Calculated properties

Calculations on TlBiSe2 [R-3m] (+2.4% (0001) biaxial strain) with PBEsol yield an a-axis lattice constant of 4.342 Å, a cell parameter along the c axis of 21.56 Å, a density of 8.085 g/cc, an average distance from each atom to its closest neighbor of 3.031 Å, a minimum distance from Tl to its nearest neighbors of 3.204 Å and a longest Tl–X distance (X = first-shell neighbor) of 3.204 Å. As measured, unstrained TlBiSe2 (R-3m) has a = 4.25, c = 22.3 Å (x-ray diffraction). With optB88-vdW, we obtain for WMoS2Te2 [P3m1] (applied [1-100]–[0001] shear of +2.25%) an energy relative to the unstrained structure of 0.463 meV/atom and a shear stress σs of 0.306 GPa. Calculations on SrFe2P2 [I4/mmm] with PBEsol yield a cell volume per atom of 15.9 A^3/atom. With PBEsol, we obtain for Al5NP3As [Imm2] an electron effective mass m* of 0.27 mₑ. With r2SCAN, we obtain for Hf2ZrSe4Te2 [P3m1] ((0001) biaxial strain, ε∥ = +2%, ε⊥ = 0) an average DOS within approximately ±0.2 eV of the Fermi level of 0.188 states/eV per atom. Calculations on Cu2ZnZrS4 [I-4] with PBE yield a computed minimum direct band gap of 1.341 eV. Calculations on SiO2 [P6222] with SevenNet-l3i5 (machine-learned potential) yield a ΔE (vs. Ama2 phase) of 11.85 meV/atom. Calculations on TaNb7C8 [Fmm2] with PBEsol yield an average DOS within approximately ±0.4 eV of the Fermi level of 0.742 states/eV per atom. Calculations on a sheet of MgBi2Se4 (on the lattice of MgIn2Se4) with PBEsol yield a conduction band minimum below the vacuum level of 4.54 eV. With PBEsol, we obtain for La5LuO9 [Cm] a cell volume per atom of 15.5 A^3/atom. With r2SCAN, we obtain for Hf4ZrN5 [I4/m] (-0.8% (001) biaxial strain) an average DOS within approximately ±0.2 eV of the Fermi level of 0.291 states/eV per atom, an energy relative to the unstrained structure of 3.377 meV/atom and an average in-plane stress (σxx + σyy)/2 (tensile > 0) of -5.772 GPa. Calculations on RhCu [Pmmn] with PBE yield a density of 10.43 g/cc and an average distance from each atom to its closest neighbor of 2.635 Å. Calculations on TiWAl10 [P312] with PBEsol (remark: doubtful) yield an average DOS within approximately ±0.4 eV of the Fermi level of 0.471 states/eV per atom. Calculations on gamma-Ni2SiO4 (ferromagnetic configuration) with r2SCAN (remark: doubtful: it includes the strain energy of another functional's geometry) yield a ΔEf of -1.99 eV per atom. Experiment gives Ni2SiO4 (spinel, Fd-3m) a formation enthalpy of -328 kcal/mol (298 K). Calculations on MgFeTe2 [P3m1] with PBEsol yield a magnetization M of 0.91 μB/atom. With LDA, we obtain for 3R-MoTe2 a computed minimum direct band gap of 1.187 eV. Measurements on MoTe2 (P63/mmc) find a smallest direct gap of 1.03 eV (room-temperature photoluminescence).